Simulation summary

- SrB2Se4 in Cccm, #66: DFT (LDA) calculated smallest direct gap 1.654 eV
- r-BN in R3m, -1% uniaxial strain along [11-20]: sX-LDA calculated smallest direct gap 5.900 eV; vs expt.: BN (hexagonal (layered), P63/mmc): smallest direct gap = 6.42 eV (film, 300 K, photocurrent excitation spectroscopy)